First-principles data

## RhSbS3, sheet
optPBE-vdW results
ionization potential: 5.28 eV

## ZnRh5 (space group P4/mmm)
SevenNet-0 (machine-learned potential) results
lowest optical phonon at the zone centre (negative if imaginary): 59.39 cm⁻¹

## InPd (space group Pm-3m), beryllium on the palladium site, 1 out of 16
DFT (PBEsol) results
density of states within about 0.4 eV of the Fermi level: 0.334 states/eV per atom

## WVGeSi3 (space group Amm2), (010)-oriented surface, film thickness 4.5 Å
DFT (PBEsol) results
surface energy: 2.13 J/m2

## Cu3Au-type Pt3Cr, gold on the chromium site, 1 out of 8
DFT (r2SCAN) results
density of states within about 0.4 eV of the Fermi level: 1.092 states/eV per atom
spin polarisation near the Fermi level: 42.94 %
net spin moment of the cell: 20.52 μB
largest spin moment on one atom: 3.216 μB

## NiCu3V4 (space group Fmm2)
SevenNet-l3i5 (machine-learned potential) results
remark: doubtful: the cell and its end members may not have kept one structure
energy of mixing from VNi and VCu in the Pmma structure: 21.24 meV/atom

## ScY2MgC (space group P4/mmm)
DFT (r2SCAN) results
density of states within about 0.4 eV of the Fermi level: 0.836 states/eV per atom

## GaInPdBa (space group R3m), (11-20)-oriented surface, film thickness 8.9 Å
DFT (r2SCAN) results
surface energy: 0.66 J/m2

## La5AgSe8 (space group I-4)
HISS results
theoretical widest gap near the Fermi level: 2.457 eV
theoretical gap between filled and empty levels: 2.457 eV

## ordered Sc2Cd0.5Zn0.5O4 (space group F-43m), neutral oxygen self-interstitial, 28 atoms/cell
DD-r2SCANH results
theoretical widest gap near the Fermi level: 5.527 eV
theoretical gap between filled and empty levels: 5.527 eV

## SnZn6O8 (space group Fm-3m)
hybrid DFT (HSE06) results
volume: 10.8 Å³/atom

## Nb2SnZr7C4N6 (space group P1), closely spaced dopants
DFT (PBEsol) results
remark: doubtful: the reference from which the result counts may be unsound
interaction energy of the pair (negative for attraction): -0.087 eV

## Fe3MoHf2 (space group R-3m), neutral vacant molybdenum site, 24-site supercell, all Δμ = 0 relative to the elemental phases
PET-OMat-S (machine-learned potential) results
remark: not the ground state
formation energy: 2.15 eV

## Ga8NAs7 (space group R3), neutral antisite nitrogen on the arsenic sublattice (site 2 of 3), 32-site supercell, all Δμ = 0 relative to the elemental phases
PBEsol+D3 results
formation energy: -0.37 eV

## Zn2Rh5Ti (space group I4/mmm)
DFT (PBEsol) results
bulk modulus: 225 GPa

## cubic SrRuO3 (space group Pm-3m)
LDA+SOC results
density of states within about 0.4 eV of the Fermi level: 0.733 states/eV per atom
largest spin moment on one atom: 0.743 μB
largest orbital moment on one atom, in size: 0.021 μB
observed: SrRuO3 (Pnma): ordered moment = 1.4 μB (for Ru, neutron powder diffraction)